DFT results

Q: What does r2SCAN with spin–orbit coupling give for conduction-band electrons in C₄H₁₂F₂Ga₂N₂O₈P₂ (space group No. 2)?
A: The maximum power factor divided by relaxation time at 300 K is 3.7 ×10¹⁰ W/(m K² s), the maximum power factor divided by relaxation time at 600 K is 9.9 ×10¹⁰ W/(m K² s) and the maximum power factor divided by relaxation time at 900 K is 17 ×10¹⁰ W/(m K² s).

Q: What does r2SCAN give for HoHO (space group F-43m) (at 600 K)?
A: The third-order anharmonic force in classically sampled thermal configurations as a percent of the harmonic force is 26, the percentage contribution of four-phonon processes to the scattering of heat-carrying phonons is 14 and the Wigner coherence term as a percentage of total κ_L is 1.

Task: estimate the r2SCAN result for NbAu₂ (space group No. 191) (for T = 600 K) (remark: These force constants put the top of the spectrum at 198 cm⁻¹, where frozen waves give 189, so the fit is doubtful).
Answer: frequency at 50% cumulative lattice thermal conductivity 84 cm-1 and frequency at 90% cumulative lattice thermal conductivity 150 cm-1

Experimentally, Cs2NiP2S6 (P21/c) has a volume of 26.35 Å³/atom (diffraction).
Q: What does r2SCAN+rVV10 give for Cs₂NiP₂S₆ (space group No. 14)?
A: The mean atomic volume is 25.8 Å³ per atom.